Simulation summary

Al1 Ir1 Pt1 Zn1 (space group #99), 193Ir Mössbauer spectrum
functional: DFT (r2SCAN)
Ir IS vs. Ir metal: -0.88 mm/s

Ir3 Ti2 V1 (space group #47)
functional: DFT (r2SCAN)
net magnetization: 0.13 Bohr magnetons per atom

C22H12N4 (space group #2)
functional: r2SCAN+rVV10
energy above the ground-state hull: 319 meV per atom
energy of cohesion: 5.54 eV/atom
ρ: 1.41 g/cm³

Cr1 Fe2 I8 (space group #8)
functional: r2SCAN+U+rVV10
NN Fe–I separation: 2.50 angstrom
NN Cr–I separation: 2.73 angstrom

Fe1 Nb1 Te2 (space group #14)
functional: r2SCAN+rVV10
bulk modulus B: 36 GPa

Br1 Cs1 Hg1 (space group #69)
functional: r2SCAN+rVV10 shifted to the HSE06 gap
refractive index n_a at 589 nm: 2.40
refractive index n_b at 589 nm: 2.23
refractive index at 589 nm for light polarized along c: 2.02

Au1 Sn2 Sr1 Zn1 (space group #119)
functional: DFT (r2SCAN)
average volume per atom: 24.9 Å³/atom

Er1 I6 In1 Tl2 (space group #146)
functional: r2SCAN+rVV10 shifted to the HSE06 gap
remark: 4f levels left out
E_onset (direct absorption, α = 1/μm): 3.30 eV
computed optical absorption onset relative to E_g: 0.14 eV
E_onset (direct absorption, α = 10/μm): 3.42 eV
direct absorption coefficient at 589 nm: 0.00 per μm
ideal solar cell efficiency for a 0.5 μm thick absorber with direct absorption only: 2.2 %

Ag1 Cu1 La1 Si2 (space group #119)
functional: DFT (r2SCAN)
lanthanum electric field gradient (V_zz): 3.33 ×10²¹ V/m²
La quadrupolar asymmetry parameter η_Q: 0.00
La quadrupolar coupling constant C_Q (absolute value): 16.6 MHz
maximum lanthanum nuclear quadrupole resonance (NQR) frequency: 3.56 MHz
copper electric field gradient (V_zz): -1.33 ×10²¹ V/m²
Cu quadrupolar asymmetry parameter η_Q: 0.00

Cs2KAsO4 (space group P21/m)
functional: DFT (r2SCAN)
avg. Bader charge (Cs): 0.86 e
avg. Bader charge (K): 0.85 e
avg. Bader charge (As): 2.74 e
avg. Bader charge (O): -1.33 e

Ag2 S3 U1 (space group #12)
functional: DFT (r2SCAN)
average volume per atom: 23.0 Å³/atom

SrCuSbS3 (space group Pbam)
functional: DFT (r2SCAN)
NN Cu–S separation: 2.29 angstrom
NN Sb–S separation: 2.45 angstrom
NN Sr–S separation: 2.99 angstrom

Ga1 Mg1 Sr1 Zn2 (space group #44)
functional: DFT (r2SCAN)
average Bader volume per Sr atom: 20.1 Å3
average Bader volume per Mg atom: 8.1 Å3
average Bader volume per Zn atom: 25.5 Å3
average Bader volume per Ga atom: 30.1 Å3

Au3 Ge1 (space group #59)
functional: DFT (r2SCAN)
average volume per atom: 18.6 Å³/atom

Sr3IrGa (space group Pmmn)
functional: DFT (r2SCAN)
average volume per atom: 31.6 Å³/atom

Fe8 Hf3 Ta1 (space group #160)
functional: DFT (r2SCAN)
relative change in magnetic moment per unit volumetric strain, (dM/M)/(dV/V): 1.20
B: 164 GPa
experimental value: Fe8 Hf3 Ta1 (alloy, P63/mmc): bulk modulus 247 GPa (synchrotron X-ray diffraction to 10 GPa)

CrSnSe2 (space group P21/m)
functional: r2SCAN+rVV10
N_3d(E_F) of Cr in states/(eV·Cr atom): 0.15
N_5s(E_F) of Sn in states/(eV·Sn atom): 0.092
N_5p(E_F) of Sn in states/(eV·Sn atom): 0.34
N_4p(E_F) of Se in states/(eV·Se atom): 0.35

Au1 Cu1 Ga2 Te4 (space group #121)
functional: r2SCAN+rVV10
average Bader volume per Cu atom: 16.7 Å3
average Bader volume per Au atom: 28.5 Å3
average Bader volume per Ga atom: 18.6 Å3
average Bader volume per Te atom: 35.8 Å3

La8RuIn3 (space group P63mc)
functional: DFT (r2SCAN)
NN La–Ru separation: 2.78 angstrom
NN La–In separation: 3.26 angstrom
nearest-neighbour La–La distance: 3.45 angstrom

Ca2Pt2Si3 (space group Cmcm)
functional: DFT (r2SCAN)
nearest-neighbour Si–Si distance: 2.33 angstrom
NN Pt–Si separation: 2.41 angstrom
NN Ca–Si separation: 2.90 angstrom

Na1 O8 Pu1 S1 W1 (space group #82)
functional: hybrid DFT (HSE06)
computed energy gap: 3.15 eV

quadruple perovskite CaCu3Mn4O12 (space group #204)
functional: r2SCAN+U
Cu magnetic moment: -0.67 μB
Mn magnetic moment: 2.58 μB
O magnetic moment: -0.06 μB

Cr1 Cu2 Na2 Te4 (space group #12)
functional: DFT (r2SCAN)
enthalpy of formation: -0.54 eV/atom

Al2 As4 Eu3 (space group #15)
functional: r2SCAN+rVV10
net magnetization: 2.33 Bohr magnetons per atom

Ba1 La1 Li1 S3 (space group #62)
functional: DFT (r2SCAN)
computed minimum vertical gap between the valence and conduction bands: 2.23 eV

F4 Ti1 (space group #15)
functional: r2SCAN+rVV10
enthalpy of formation: -3.63 eV/atom
experimental value: F4 Ti1 (Pnma): formation enthalpy -393.6 kcal/mol (298 K)

Eu1 Sr1 Tl2 (space group #123)
functional: DFT (r2SCAN)
strontium electric field gradient (V_zz): -1.29 ×10²¹ V/m²
Sr quadrupolar asymmetry parameter η_Q: 0.04
Sr quadrupolar coupling constant C_Q (absolute value): 9.51 MHz
maximum strontium nuclear quadrupole resonance (NQR) frequency: 1.58 MHz
europium electric field gradient (V_zz): 2.41 ×10²¹ V/m²
Eu quadrupolar asymmetry parameter η_Q: 0.12

Fr5PaSe5 (space group C2/m)
functional: r2SCAN+rVV10
number of 6d electrons per protactinium atom in filled states: 2.7
number of 5f electrons per protactinium atom in filled states: 1.7
mean energy of the filled protactinium 5f states measured from the valence band edge: -0.84 eV
number of 4p electrons per selenium atom in filled states: 4.9
mean energy of the filled selenium 4p states measured from the valence band edge: -1.20 eV

Bi1 Ce1 K2 Se4 (space group #10)
functional: r2SCAN+rVV10
energy above the ground-state hull: 1 meV per atom
energy of cohesion: 3.92 eV/atom
ρ: 5.05 g/cm³

C4H10O6Zn (space group #15)
functional: r2SCAN+rVV10
electron effective mass m*: 5.20 m_e

Ir1 Mg7 Pt2 (space group #156)
functional: DFT (r2SCAN)
volume-specific absorption cross-section σ_abs/V of a small sphere in H₂O (400–700 nm): 20 μm²/μm³
volume-specific absorption cross-section σ_abs/V of a small sphere in H₂O (700–1350 nm): 4.5 μm²/μm³

C12H18N4O2 (space group #15)
functional: r2SCAN+rVV10
average volume per atom: 8.0 Å³/atom